- Cu2 O7 Sr4 [P2₁/c], (104̄) face: DFT-r2SCAN surface energy σ 0.90 J m-2
- Cu1 Li2 Sb1 [F4̄3m]: DFT-PBEsol crystal density 5.43 g/cc, E_compound − E_competing phases 23 meV atom⁻¹
- Bi1 Li1 O3 [Pccn]: r²SCANh total magnetic moment per atom 0.00 μ_B/atom
- Ho2 I2 Sn1 [P3̄m1], (0001) face: r²SCAN+rVV10 surface energy σ 0.11 J m-2
- LuScN2 [R-3m]: DFT-r2SCAN incompressibility 198 GPa
- gamma-LiFeO₂: r²SCAN+U incompressibility 140 GPa; vs lab value: LiFeO2 (disordered rock salt, Fm-3m): bulk modulus = 152.8 GPa (300 K, synchrotron powder XRD)
- H4 Ni1 Sc1 [Cmc2₁]: isotropic Eliashberg theory in r²SCAN isotropic Eliashberg Tc (r2SCAN, SOC-corrected where applicable) 0.2 K
- Ca1 Ga2 I6 [R3]: AMSET (on r²SCAN's bands) photodiode electron mobility μn 7.6 cm2/V·s, photodiode hole mobility μh 1.9 cm2/V·s